Simulation summary

Calculations on a neutral O interstitial in TiMn2O6 (P-31m) (27-atom cell, from the pure elements) with r²SCAN (remark: not the ground state) yield an E_form of 3.50 eV.
Calculations on a zirconium-on-titanium substitution in TiNb₂C₂ (C2/c, #15) (1 in 6) with OFR2 yield a mean density of states in a window of roughly ±0.4 eV centred on EF of 0.511 states/eV per atom.
Calculations on CaAgP (P-62m) with PBEsol yield a cell volume per atom of 19.2 Å^3/atom. Measurements on it find a volume of 19.93 Å³/atom (diffraction).
With HSE06, we obtain for the (110) face of Ag₄CuAl₃ (P2/m, #10) (4.9 Å film) (remark: doubtful: it includes the strain energy of another functional's geometry) a specific surface energy of 0.73 J/m².
Calculations on the (110) surface of VO2 (Cmcm) (14.0 Å film) with r²SCAN yield an ionization energy of 4.41 eV.
Calculations on the (001) surface of TaNbGe (Pnma) (12.7 Å film) with HSE03 yield a workfunction of 4.22 eV.
Calculations on a nitrogen-on-oxygen substitution (site 2 of 3) in Pd₄AgO₈ (C2/m, #12) (1 in 16) with r²SCAN yield a substitution energy of 2.04 eV.
With rev-vdW-DF2, we obtain for a film, in (100) orientation, of PdAuAg (about 9 Å thick (on the ordered crystal's own axes), with Cd for the outermost Ag) a workfunction of 4.87 eV.
With M06-SX, we obtain for a phosphorus-on-antimony substitution (next to 3 Cd and 1 Sb) in Cd₃Tl₂Sb₃ (P1̄, #2) (1 in 12) a calculated maximum bandgap in the neighbourhood of the Fermi energy of 0.447 eV and a calculated HOMO-LUMO gap of 0.447 eV.
Calculations on the (010) surface of Ba2In (Pnma) (8.8 Å film) with r2SCAN-L yield a workfunction of 2.63 eV.
With N12, we obtain for a neutral interstitial oxygen atom in Rh₂CuAgAl₈ (P1̄, #2) (24-atom cell) a mean density of states in a window of roughly ±0.4 eV centred on EF of 0.266 states/eV per atom.
With r2SCAN+D3(BJ)-ATM, we obtain for KCuO₂ (Cmcm, #63) a cell volume per atom of 16.9 Å^3/atom. Experimentally, it has a volume of 17.33 Å³/atom (diffraction).
With GW (G0W0 from r2SCAN), we obtain for a neutral missing selenium atom (site 1 of 3) in ordered GeSe₀.₇₅Te₀.₂₅ (Pm, #6) (32-atom cell) a calculated maximum bandgap in the neighbourhood of the Fermi energy of 0.620 eV and a calculated HOMO-LUMO gap of 0.620 eV.
With r²SCAN, we obtain for a germanium-on-aluminum substitution (next to 6 Al, 1 Cu, 1 Pt and 4 W) in W₄PtCuAl₁₀ (Fmmm, #69) (1 in 20) a unit-cell parameter a of 7.596 Å, a lattice constant b of 7.593 Å, a c of 16.47 Å, a ⟨dNN⟩ (dopant site, 12-fold coordination) of 2.795 Å and a volumetric strain based on volume per atom of 0.308 %.
Calculations on Ni substituting for Pt (4-fold site) in Y2Pt3CuGe4 (C222) (1 in 9) with HSE06 yield a substitution energy of 0.89 eV.
With HSE06, we obtain for a neutral interstitial hydrogen atom in In₂Al₃P₄Sb (Cm, #8) (30-atom cell) a calculated maximum bandgap in the neighbourhood of the Fermi energy of 1.368 eV and a calculated HOMO-LUMO gap of 0.000 eV.
With SCAN+rVV10, we obtain for a neutral missing lead atom (next to 6 Se) in Pb₄SSe₂Te (R3m, #160) (32-atom cell) a calculated maximum bandgap in the neighbourhood of the Fermi energy of 0.686 eV and a calculated HOMO-LUMO gap of 0.000 eV.
With PBEsol, we obtain for an yttrium-on-indium substitution in wurtzite InN (P6₃mc, #186) (1 in 24) a calculated HOMO-LUMO gap of 0.026 eV.
With DD-RSH-CAM, we obtain for a neutral gallium antisite on the arsenic site (site 2 of 2) in Ga₃Al₃P₄As₂ (Cm, #8) (36-atom cell) (remark: doubtful: the moment doesn't fit the electron count, so bands are partly filled on this k-mesh) a calculated maximum bandgap in the neighbourhood of the Fermi energy of 0.909 eV, a calculated HOMO-LUMO gap of 0.000 eV, a M_tot per cell of 0.750 μ_B and a largest atomic spin magnetic moment of 0.152 μ_B.
Calculations on CaPdIn₄ (P2₁/m, #11) with OFR2 yield a mean density of states in a window of roughly ±0.4 eV centred on EF of 0.360 states/eV per atom.
Calculations on the (100) face of MnBiS₂Br (C2/m, #12) (18.7 Å film) with HSE06 (remark: not the ground state) yield an ionization energy of 4.99 eV.
Calculations on the (101̄0) face of AuNiBi₂ (P3̄m1, #164) (3.8 Å film) with HSEsol+SOC (remark: doubtful: it includes the strain energy of another functional's geometry) yield a specific surface energy of 0.43 J/m².
Calculations on a molybdenum-on-bismuth substitution (site 2 of 2) in rhombohedral BaBiO₃ (R3̄, #148) (1 in 6) with r²SCAN yield a calculated maximum bandgap in the neighbourhood of the Fermi energy of 0.559 eV and a calculated HOMO-LUMO gap of 0.000 eV.
With HSE06, we obtain for the (101̄0) face of Nb₂CuZn₃ (P6₃/mmc, #194) (4.3 Å film) (remark: doubtful: it includes the strain energy of another functional's geometry) a specific surface energy of 1.79 J/m².